First-principles data

Crystal; Space group; System; Functional; Remark; Result; experiment
Sr₃Al₂As₄; C2/c; -; HSE06 hybrid DFT; -; "calculated least direct gap 1.78 eV; calculated band gap with spin-orbit coupling 1.74 eV"; -
CuAl3P2Se2; P-4m2; -; HSE06 hybrid DFT; -; calculated least direct gap 1.90 eV; -
ZnTiNb₂O₈; P2; -; HSE06 hybrid DFT; -; "calculated least direct gap 4.27 eV; calculated band gap with spin-orbit coupling 4.22 eV; density 5.37 g/cm³; energy above competing phases 29 meV/atom"; -
Li2MgCdAs2; P-4m2; -; HSE06 hybrid DFT; -; "calculated least direct gap 1.55 eV; calculated band gap with spin-orbit coupling 1.46 eV; density 4.15 g/cm³; energy above competing phases 1 meV/atom"; -
Cs₂HfO₃; Cmcm; -; HSE06 hybrid DFT; -; "calculated least direct gap 5.54 eV; calculated band gap with spin-orbit coupling 5.51 eV"; -
Na₆Si₂Se₇; C2/c; -; HSE06 hybrid DFT; -; "calculated least direct gap 3.29 eV; calculated band gap with spin-orbit coupling 3.23 eV"; -
Y2Si3O3N4; P-421m; -; HSE06 hybrid DFT; -; "calculated least direct gap 4.79 eV; calculated band gap with spin-orbit coupling 4.10 eV"; -
Na2CaSnS4; I-4; -; HSE06 hybrid DFT; -; "calculated least direct gap 3.67 eV; calculated band gap with spin-orbit coupling 3.61 eV"; -
wurtzite-derived Zn₂PN₃; -; -; HSE06 hybrid DFT; -; calculated least direct gap 4.97 eV; -
tricarbon disulfide; Cmce; -; HSE06 hybrid DFT; -; calculated least direct gap 2.55 eV; -
La₃Ga₅ZrO₁₄; P321; -; HSE06 hybrid DFT; -; calculated least direct gap 5.64 eV; -
NaGaTe₂; I4/mcm; -; r²SCANh; -; "calculated least direct gap 1.21 eV; calculated band gap with spin-orbit coupling 0.96 eV; density 4.97 g/cm³; energy above competing phases 8 meV/atom"; -
spinel ZnIn2O4; Fd-3m; -; HSEsol; -; "calculated least direct gap 3.01 eV; density 6.89 g/cm³; energy above competing phases 32 meV/atom"; -
ZnH₂C₄O₄; C2/c; -; HSE06 hybrid DFT; -; calculated least direct gap 4.72 eV; -
Mg₈Hg₃BeS₁₂; P1; -; r²SCANh; -; "calculated least direct gap 3.02 eV; calculated band gap with spin-orbit coupling 3.00 eV; density 3.66 g/cm³; energy above competing phases 50 meV/atom"; -
olivine cadmium orthogermanate; -; -; HSEsol; -; "calculated least direct gap 2.80 eV; calculated band gap with spin-orbit coupling 2.79 eV; density 6.41 g/cm³"; band gap = 3.15 eV (indirect), density = 6.4 g/cm³ (olivine, direct density measurement)
Ba₄RuO₆; R3̄c; -; HSE06 hybrid DFT; -; calculated least direct gap 1.88 eV; -
NaYTe₄; P4/nbm; -; HSE06 hybrid DFT; -; calculated least direct gap 1.65 eV; -
InAsTe₃; P2₁/m; -; HSE06 hybrid DFT; -; "calculated least direct gap 0.48 eV; calculated band gap with spin-orbit coupling 0.14 eV"; -
CoSnF₆; R3̄; -; HSE06 hybrid DFT; -; "calculated least direct gap 4.09 eV; calculated band gap with spin-orbit coupling 4.07 eV"; -
PbTb2Te4; P2/m; -; HSE06 hybrid DFT; 4f levels left out; "calculated least direct gap 1.66 eV; calculated band gap with spin-orbit coupling 1.35 eV"; PbTb2Te4 (phase not stated): band gap = 0.49 eV
Na4Ba3As4; Immm; -; HSE06 hybrid DFT; -; calculated least direct gap 0.76 eV; -
Ca₂ZrO₄; Pbam; -; PBE0; -; "calculated least direct gap 6.26 eV; density 4.22 g/cm³; energy above competing phases -8 meV/atom"; -
SrZr(PO₄)₂; P1̄; -; HSE06 hybrid DFT; -; calculated least direct gap 6.20 eV; -
ScIn₃S₆; R3̄; non-spin-polarized; r²SCAN+rVV10; -; calculated least direct gap 1.81 eV; -
InAsSe; Pnma; -; HSE06 hybrid DFT; -; "calculated least direct gap 1.33 eV; calculated band gap with spin-orbit coupling 1.31 eV"; -
In₂TeSe₄; I4/m; -; HSE06 hybrid DFT; -; "calculated least direct gap 2.21 eV; calculated band gap with spin-orbit coupling 2.04 eV"; -
γ-calcium orthosilicate; Pnma; -; r2SCAN meta-GGA; -; calculated least direct gap 4.93 eV; -
Mg₂Ge₂As₃P; C2; -; HSE06 hybrid DFT; -; "calculated least direct gap 1.77 eV; density 3.89 g/cm³; energy above competing phases 13 meV/atom"; -
K2MgSnTe4; I-42m; -; HSE06 hybrid DFT; -; "calculated least direct gap 1.89 eV; calculated band gap with spin-orbit coupling 1.60 eV; density 4.33 g/cm³; energy above competing phases -18 meV/atom"; -
Mg₂ZnSe₂S; Cmc2₁; -; HSE06 hybrid DFT; -; calculated least direct gap 3.58 eV; -
barium calcium tungsten oxide; I4/m; -; HSE06 hybrid DFT; -; calculated least direct gap 4.37 eV; band gap = 3.6 eV (powder, diffuse reflectance)